First-principles data

Pb₃CGe₂ (space group P3m1, trigonal) by PBE -> bulk modulus 42 GPa
MgLi₂I₄ (space group P-42m, tetragonal) by PBE -> lowest optical phonon at the zone centre (negative if imaginary) 41.98 cm⁻¹
In₂GeSnO₇ (space group Cm, monoclinic) by LDA (remark: doubtful) -> hole mass (harmonic mean over directions) 4.059 m_e
PdCoFe₂ (space group P4/mmm, tetragonal), -4.5% biaxial strain in the (001) plane, other dimensions held by PBEsol -> net magnetic moment 1.82 μB per atom
Al₂Co₄NbTi (space group P-4m2, tetragonal), +1% biaxial strain in the (001) plane by PBE -> lattice constant a 3.600 Å, lattice constant c 8.021 Å, density 6.876 g/cm³, mean distance to the nearest neighbour 2.546 Å, shortest distance from Co to its first shell of neighbours 2.546 Å, longest distance from Co to its first shell of neighbours 2.727 Å
CdZnTe2 (space group P-4m2) by PBEsol+D3(BJ) -> volume 29.8 Å³ per atom
CuBr₂ (space group C2/m, monoclinic) by PBE+D3(BJ) -> volume 24.5 Å³ per atom [measured: volume = 25.58 Å³/atom (293 K, diffraction)]
NbSeSI₂, nanosheet by PBE -> ionization potential 5.13 eV
ordered In₀.₅Al₀.₅P (space group P-4m2, tetragonal) by PBE -> lattice constant a 4.044 Å, lattice constant c 5.731 Å, density 3.610 g/cm³, mean distance to the nearest neighbour 2.442 Å, shortest distance from P to its first shell of neighbours 2.404 Å, longest distance from P to its first shell of neighbours 2.557 Å
AlF₃ (space group Pm-3m, cubic), +1% biaxial strain in the (001) plane by HSE06@PBE -> theoretical band gap 9.92 eV [measured: unstrained AlF3 (R-3c): band gap = 11.0 eV (approximate value)]
Sn₆Mn₃Fe₃Sc (space group P6mm, hexagonal), +0.75% biaxial strain in the (0001) plane by PBE -> volume 17.6 Å³ per atom
AgLiBaGeSe₄ (space group I-4, tetragonal), +3% uniaxial strain along [001] by r2SCAN (remark: doubtful) -> mean electronic relative permittivity 5.884, long-wavelength refractive index (mean over directions) 2.426
Sr2HfZrO6 (space group P4/m) by MACE-MPA-0+D3(BJ) (machine-learned potential) -> bulk modulus 154 GPa
BiRbK₂I₆ (space group Fm-3m, cubic) by PBEsol0 -> theoretical smallest direct gap 4.192 eV
La4AgMnO8 (space group Cmmm) by PBE+U -> lattice constant a 5.707 Å, lattice constant b 12.76 Å, lattice constant c 5.795 Å
Cu₂AgMn₆O₁₂ (space group P-3, trigonal) by r2SCAN -> net magnetic moment 1.00 μB per atom
wurtzite ZnTe (space group P6₃mc, hexagonal) by PET-MAD-S 1.6 (machine-learned potential) -> shear modulus (Hill average) 24.05 GPa, Young's modulus (Hill average) 61.62 GPa, elastic constant C11 81.39 GPa, elastic constant C12 33.19 GPa, elastic constant C13 24.53 GPa, elastic constant C33 95.07 GPa [measured: ZnTe (F-43m): shear modulus = 23.5 GPa, Young's modulus = 61.1 GPa]
ScGaO3 (space group R32), R32 order with 12% unlike pairs by PBEsol -> volume 10.7 Å³ per atom
RuHfCa₂O₆ (space group C2/m, monoclinic) by SevenNet-l3i5 (machine-learned potential) -> shear modulus (Hill average) 61.57 GPa, Young's modulus (Hill average) 164.7 GPa, Poisson's ratio (Hill average) 0.337, longitudinal speed of sound in a polycrystal 6.426 km/s, transverse speed of sound in a polycrystal 3.184 km/s, elastic Debye temperature 458.9 K
Al₂Ga₂GeO₈ (space group C2/m, monoclinic) by r2SCAN -> static dielectric constant 9.3
Zn₂CdSeTe₂ (space group Cm, monoclinic), +1.2% biaxial strain in the (010) plane by r2SCAN -> mean electron effective mass 0.10 electron masses
Ti₂PbBaO₆ (space group Amm2, orthorhombic), on the lattice of BaPbZr2O6 by PBE -> theoretical smallest direct gap 2.837 eV
Tl6NbAsSe8 (space group P-43m), -3% biaxial strain in the (001) plane by PBE -> mean electron effective mass 0.35 electron masses
GaInY₂O₆ (space group P-6m2, hexagonal) by PET-OMat-S (machine-learned potential) -> volume 13.6 Å³ per atom
BC₂O (space group Pmm2, orthorhombic), on the lattice of BC2N by PBEsol -> density of states within about 0.2 eV of the Fermi level 0.198 states/eV per atom, mean Fermi velocity 6.032 10⁵ m/s
Co₂Cr₂K₃O₈ (space group Pmmn, orthorhombic) by r2SCAN -> largest spin moment on one atom 2.730 μB
Ca₆N₂PAs (space group P4/mmm, tetragonal) by PBE0@PBE -> theoretical band gap 2.44 eV
FeMnP₂O₈ (space group Pmc2₁, orthorhombic) by PBE+U -> theoretical gap between filled and empty bands at the mesh's k-points, which can be wider than the band gap (0 if under 0.1 eV) 1.24 eV
Mg4Zn3O7 (space group Cm) by SevenNet-l3i5 (machine-learned potential) -> shear modulus (Hill average) 79.48 GPa, Young's modulus (Hill average) 204.1 GPa, Poisson's ratio (Hill average) 0.284, longitudinal speed of sound in a polycrystal 7.359 km/s, transverse speed of sound in a polycrystal 4.041 km/s, elastic Debye temperature 625.1 K
wolframite-type MgWO4 (space group P2/c) by r2SCAN -> lattice constant a 4.680 Å, lattice constant b 5.683 Å, lattice constant c 4.937 Å, density 6.883 g/cm³, mean distance to the nearest neighbour 1.880 Å, β of the conventional cell 90.54 ° [measured: a = 4.686, b = 5.674, c = 4.927 Å (powder XRD, on the paper's own axes), density = 6.89 g/cm³]
ordered Cs₀.₅K₀.₅Cl (space group Cmcm, orthorhombic) by LDA (remark: doubtful: it includes the strain energy of another functional's geometry) -> formation energy -2.10 eV per atom
TiTaHfO₆ (space group Imm2, orthorhombic) by PBE -> volume 10.4 Å³ per atom